Computed values

Compound; Space group; Case; Theory; Result; experiment
BaSe3; Cmcm; (001) surface, 5.8 Å film; HSE06; calculated smallest direct gap 1.786 eV; bulk BaSe3 (P-421m): smallest direct gap = 1.7 eV (powder, optical absorption edge)
BeCN2; I-4m2; (100) face, slab thickness = 14.8 Å; HSE06; calculated smallest direct gap 5.520 eV; -
Li2CdSiS4; I-4; (100) face, slab thickness = 5.6 Å; HISS; calculated smallest direct gap 4.230 eV; bulk Li2CdSiS4 (Pmn21): band gap = 3.76 eV
SnPtO4; I41md; (110) face, slab thickness = 4.6 Å; HISS+SOC; calculated smallest direct gap 2.942 eV; -
Cs2TlCl5; I4mm; -; HSE06; calculated smallest direct gap 3.684 eV; -
NbS2H; R3m; free-standing 2D crystal, layer number N = 1; LDA; calculated smallest direct gap 2.760 eV; -
SrScCuSeTe2; Cmcm; -; r2SCAN-L; calculated smallest direct gap 0.845 eV; -
HgZn2Te3; Cc; (010) face, slab thickness = 6.6 Å; PBEsol; calculated smallest direct gap 1.362 eV; -
Pb2CdSnSe4; R3m; (11-20) surface, 4.2 Å film; LDA; calculated smallest direct gap 1.404 eV; -
ZrSnSe4; Cmc21; free-standing 2D crystal, 3-layer; HSE06+D3(BJ); calculated smallest direct gap 1.219 eV; -
ScBi2SbTe6; Pm; -; HISS; "calculated smallest direct gap 1.312 eV; hole mass (harmonic mean over directions) 0.226 m_e"; -
HfS; I41md; (100) face, slab thickness = 11.8 Å; HSEsol; calculated smallest direct gap 0.316 eV; -
Cs2Y2S3Te; P3m1; -; r²SCAN; calculated smallest direct gap 2.152 eV; -
CsVS2; C2/c; -; r2SCAN+SOC; calculated smallest direct gap 0.577 eV; -
hexagonal LaH3O3; P63/m; (0001) surface, 7.6 Å film; HSE06; calculated smallest direct gap 5.733 eV; -
Pt2S3Se; P21/m; sheet, 1 layer; sX-LDA; calculated smallest direct gap 1.895 eV; -